Ga1 Ra4 Te5 [C2/m] by DFT-r2SCAN -> net magnetization 0.00 μ_B/atom
Ge2 La1 Ru2 [I4/mmm] by DFT-r2SCAN -> formation energy from the elements -0.73 eV per atom
Cu1 S2 Sc1 [P3m1] by DFT-r2SCAN -> crystal density 3.96 g/cc, formation energy ΔE_cp relative to the most competing phases -30 meV per atom, E_coh 4.95 eV per atom
F1 Rb1 [Amm2] by DFT-HSE06 -> theoretical smallest direct band-gap energy E_g,dir 7.84 eV; vs experimental value: F1 Rb1 (Fm-3m): band gap 10.4 eV
B2 F7 Tl1 [R3̄m] by DD-r2SCANH with spin-orbit coupling -> DD-r²SCANH E_g(min. direct) − E_g(fundamental) 0.10 eV
Al1 O4 Rb1 Ti1 [Imm2] by DFT-r2SCAN -> crystal density 3.04 g/cc, formation energy ΔE_cp relative to the most competing phases 21 meV per atom, E_coh 5.95 eV per atom
Cr1 O4 Sr2 [Fd3̄m] by r2SCAN+U -> theoretical E_g 1.23 eV; vs experimental value: Cr1 O4 Sr2 (I4/mmm): band gap 0.3 eV (film, in-plane optical conductivity)
Cu1 Hg2 In1 Te4 [I4̄2m] by r2SCAN+rVV10 -> bulk modulus B 47 GPa
Cl1 Lu1 O1 [R3̄m] by DFT-HSE06 -> theoretical smallest direct band-gap energy E_g,dir 6.30 eV
O3 Si1 Zn1 [Cmme], compare: mixture by DFT-PBE -> E_g (PBE) 3.43 eV
Fe1 S2 Ti1 [P3̄m1] by r2SCAN+rVV10 -> volume 14.8 Å^3/atom
Fe2 P2 Pa1 [I4/mmm] by DFT-r2SCAN -> net magnetization 0.00 μ_B/atom
As3 Bi1 Rb4 [C222₁] by DFT-HSE06 -> theoretical E_g 1.21 eV
F10 Fe4 O2 Pb1 [Amm2] by r2SCAN+U -> net magnetization 0.00 μ_B/atom
Br6 Ge1 Rb2 [P3̄m1] by DFT-r2SCAN -> electronic dielectric permittivity ε_el (r2SCAN meta-GGA) 3.57
Ru1 Si3 Ti4 [I4/mcm] by DFT-r2SCAN -> bulk modulus B 177 GPa
ThMgSn [I4/mmm] by DFT-r2SCAN -> volume 27.2 Å^3/atom
Na4 O4 Rh1 [I4/m] by DFT-r2SCAN -> maximum on-site magnetic moment 1.33 μ_B, magnetization 0.00 T, energy by which FM order is favored over the best competing order -8.9 meV per magnetic atom
t-LiMnO₂ by DFT-r2SCAN -> crystal density 4.25 g/cc, formation energy ΔE_cp relative to the most competing phases 10 meV per atom, E_coh 4.81 eV per atom; vs experimental value: LiMnO2 (orthorhombic, Pmmn): density 4.2 g/cm³
O1 Rb2 [I4/m] by r2SCAN+rVV10 -> crystal density 2.93 g/cc, formation energy ΔE_cp relative to the most competing phases 88 meV per atom, E_coh 2.54 eV per atom, DOS(E_F) 0.16 per eV per atom; vs experimental value: O1 Rb2 (Fm-3m): cohesive energy 2.58 eV per atom (heats of formation); O1 Rb2 (cubic, Fm-3m): density 4 g/cm³ (298 K)
O2 Ti2 Zr1 [Cmmm] by DFT-r2SCAN (remark: metallic, and in good metals electrons carry most of the heat) -> Debye sound velocity 4.99 km/s, maximum sound velocity over all directions 8.23 km/s, minimum sound velocity over all directions 4.25 km/s, polycrystalline acoustic impedance 46.1 MRayl, κ_min (Cahill, 300 K) 1.35 W m-1 K-1
B1 O4 V1 [R3̄] by DFT-HSE06 -> theoretical smallest direct band-gap energy E_g,dir 4.51 eV
B4 Ca2 Ir5 [Fmmm] by DFT-PBE -> formation energy from the elements -0.62 eV per atom
Rb2Fe2O5 [P4/nmm] by r2SCAN+U -> volume 16.2 Å^3/atom
Gd2 Ni1 Rh1 [Fm3̄m] by DFT-r2SCAN -> net magnetization 3.56 μ_B/atom
Cd2 Ce1 Ni3 [R3m] by DFT-r2SCAN -> formation energy from the elements -0.17 eV per atom
FeMoF6 [P2/c] by r2SCAN+U -> volume 13.2 Å^3/atom
Cu1 F4 K1 [I4/mcm] by DFT-r2SCAN -> crystal density 3.23 g/cc, E_coh 3.53 eV per atom
LiCo2CrO4 [P2/c] by r2SCAN+U -> maximum on-site magnetic moment 2.59 μ_B, magnetization 1.42 T, energy by which FM order is favored over the best competing order 2 meV per magnetic atom
Pt1 Si1 Y1 [Pnma], nonmagnetic calculation by DFT-PBE -> formation energy from the elements -1.21 eV per atom
Fe2 In1 O4 [P1] by r2SCAN+U -> formation energy from the elements -1.69 eV per atom
Ge1 O1 S2 Th1 [P4/nmm] by r2SCAN+rVV10 -> formation energy from the elements -2.06 eV per atom